{"compound": "ScAl3Se6", "space_group": "P-31c", "method": "a learned potential, at 300 K with vibrations, on a structure that the potential relaxed and DFT didn't", "mean atomic volume at T = 300 K from a machine-learned force field with lattice vibrations [Å³/atom]": 31.87}
{"compound": "Ti4Fe3Ga", "space_group": "Im-3m", "method": "a learned potential, at 300 K with vibrations, on a structure that the potential relaxed and DFT didn't", "mean atomic volume at T = 300 K from a machine-learned force field with lattice vibrations [Å³/atom]": 13.86}
{"compound": "Gd3Co8", "space_group": "Im-3m", "method": "a learned potential, at 300 K with vibrations, on a structure that the potential relaxed and DFT didn't", "mean atomic volume at T = 300 K from a machine-learned force field with lattice vibrations [Å³/atom]": 15.49}
{"compound": "AgAlO2", "space_group": "R-3m", "method": "a learned potential, at 300 K with vibrations, on a structure that the potential relaxed and DFT didn't", "mean atomic volume at T = 300 K from a machine-learned force field with lattice vibrations [Å³/atom]": 10.96, "measured": "AgAlO2 (P63/mmc): volume 11.09 Å³/atom (diffraction)"}
{"compound": "Ca2Cu3O5", "space_group": "Cmmm", "method": "a learned potential, at 300 K with vibrations, on a structure that the potential relaxed and DFT didn't", "mean atomic volume at T = 300 K from a machine-learned force field with lattice vibrations [Å³/atom]": 11.87}
{"compound": "TiNi8Ga3", "space_group": "P2/m", "method": "a learned potential, at 300 K with vibrations, on a structure that the potential relaxed and DFT didn't", "mean atomic volume at T = 300 K from a machine-learned force field with lattice vibrations [Å³/atom]": 11.72}
{"compound": "Sc2InS4", "space_group": "C2/m", "method": "a learned potential, at 300 K with vibrations, on a structure that the potential relaxed and DFT didn't", "mean atomic volume at T = 300 K from a machine-learned force field with lattice vibrations [Å³/atom]": 22.83}
{"compound": "Sc2ZrS5", "space_group": "C2/m", "method": "a learned potential, at 300 K with vibrations, on a structure that the potential relaxed and DFT didn't", "mean atomic volume at T = 300 K from a machine-learned force field with lattice vibrations [Å³/atom]": 21.83}
{"compound": "HfB2O5", "space_group": "P21/c", "method": "a learned potential, at 300 K with vibrations, on a structure that the potential relaxed and DFT didn't", "mean atomic volume at T = 300 K from a machine-learned force field with lattice vibrations [Å³/atom]": 8.49}
{"compound": "V3Co2SiO", "space_group": "Fd-3m", "method": "a learned potential, at 300 K with vibrations, on a structure that the potential relaxed and DFT didn't", "mean atomic volume at T = 300 K from a machine-learned force field with lattice vibrations [Å³/atom]": 10.93}
{"compound": "RuPdAs6", "space_group": "Pn-3", "method": "a learned potential, at 300 K with vibrations, on a structure that the potential relaxed and DFT didn't", "mean atomic volume at T = 300 K from a machine-learned force field with lattice vibrations [Å³/atom]": 19.24}
{"compound": "Y2WN4", "space_group": "Pnma", "method": "a learned potential, at 300 K with vibrations, on a structure that the potential relaxed and DFT didn't", "mean atomic volume at T = 300 K from a machine-learned force field with lattice vibrations [Å³/atom]": 15.36}
{"compound": "Sc2GeS5", "space_group": "P-1", "method": "a learned potential, at 300 K with vibrations, on a structure that the potential relaxed and DFT didn't", "mean atomic volume at T = 300 K from a machine-learned force field with lattice vibrations [Å³/atom]": 21.31}
{"compound": "ZrReCo", "space_group": "Imma", "method": "a learned potential, at 300 K with vibrations, on a structure that the potential relaxed and DFT didn't", "mean atomic volume at T = 300 K from a machine-learned force field with lattice vibrations [Å³/atom]": 15.64}
{"compound": "MgP2N4", "space_group": "R-3", "method": "a learned potential, at 300 K with vibrations, on a structure that the potential relaxed and DFT didn't", "mean atomic volume at T = 300 K from a machine-learned force field with lattice vibrations [Å³/atom]": 10.75}
{"compound": "hexagonal WSi2", "space_group": "P6222", "method": "a learned potential, at 300 K with vibrations, on a structure that the potential relaxed and DFT didn't", "mean atomic volume at T = 300 K from a machine-learned force field with lattice vibrations [Å³/atom]": 13.45, "measured": "WSi2 (I4/mmm): volume 13.48 Å³/atom (diffraction)"}
{"compound": "K2Ba2Mg7Ga4F24", "space_group": "Fd-3m", "method": "a learned potential, at 300 K with vibrations, on a structure that the potential relaxed and DFT didn't", "mean atomic volume at T = 300 K from a machine-learned force field with lattice vibrations [Å³/atom]": 13.64}
{"compound": "tantalum orthoborate (TaBO4)", "space_group": "I41/amd", "method": "a learned potential, at 300 K with vibrations, on a structure that the potential relaxed and DFT didn't", "mean atomic volume at T = 300 K from a machine-learned force field with lattice vibrations [Å³/atom]": 8.83, "measured": "volume 8.82 Å³/atom (diffraction)"}
{"compound": "La3Cu3As4", "space_group": "I-43d", "method": "a learned potential, at 300 K with vibrations, on a structure that the potential relaxed and DFT didn't", "mean atomic volume at T = 300 K from a machine-learned force field with lattice vibrations [Å³/atom]": 20.80}
{"compound": "Li6Ni3In5GaO15", "space_group": "C2/c", "method": "a learned potential, at 300 K with vibrations, on a structure that the potential relaxed and DFT didn't", "mean atomic volume at T = 300 K from a machine-learned force field with lattice vibrations [Å³/atom]": 10.10}
{"compound": "ordered LiI0.25Cl0.75", "space_group": "Pm-3n", "method": "a learned potential, at 300 K with vibrations, on a structure that the potential relaxed and DFT didn't", "mean atomic volume at T = 300 K from a machine-learned force field with lattice vibrations [Å³/atom]": 21.03}
{"compound": "Li5V2Fe4C2F5", "space_group": "P4/nmm", "method": "a learned potential, at 300 K with vibrations, on a structure that the potential relaxed and DFT didn't", "mean atomic volume at T = 300 K from a machine-learned force field with lattice vibrations [Å³/atom]": 9.30}
{"compound": "TbBO3", "space_group": "C2/c", "method": "a learned potential, at 300 K with vibrations, on a structure that the potential relaxed and DFT didn't", "mean atomic volume at T = 300 K from a machine-learned force field with lattice vibrations [Å³/atom]": 11.13}
{"compound": "TaRe4Al4", "space_group": "I4/mmm", "method": "a learned potential, at 300 K with vibrations, on a structure that the potential relaxed and DFT didn't", "mean atomic volume at T = 300 K from a machine-learned force field with lattice vibrations [Å³/atom]": 14.72}
{"compound": "Ta3Ir2Si3", "space_group": "Cmcm", "method": "a learned potential, at 300 K with vibrations, on a structure that the potential relaxed and DFT didn't", "mean atomic volume at T = 300 K from a machine-learned force field with lattice vibrations [Å³/atom]": 14.99}
{"compound": "Pm3Pd20As6", "space_group": "Fm-3m", "method": "a learned potential, at 300 K with vibrations, on a structure that the potential relaxed and DFT didn't", "mean atomic volume at T = 300 K from a machine-learned force field with lattice vibrations [Å³/atom]": 16.65}
{"compound": "La3Au3As4", "space_group": "I-43d", "method": "a learned potential, at 300 K with vibrations, on a structure that the potential relaxed and DFT didn't", "mean atomic volume at T = 300 K from a machine-learned force field with lattice vibrations [Å³/atom]": 23.22}
{"compound": "Sc8O", "space_group": "P-3m1", "method": "a learned potential, at 300 K with vibrations, on a structure that the potential relaxed and DFT didn't", "mean atomic volume at T = 300 K from a machine-learned force field with lattice vibrations [Å³/atom]": 21.85}